Computed values

1. 1T-TaS2 (P-3m1): HSE06+D3(BJ) (remark: without LO-TO splitting) top optical phonon 400 cm⁻¹ [observed: TaS2 (2H, P63/mmc): highest zone-centre phonon 400 cm⁻¹ (Raman spectroscopy)]
2. Al3 Pd1 Sr1 (I4mm, No. 107): HISS lowest optical phonon at the zone centre (negative if imaginary) 107.5 cm⁻¹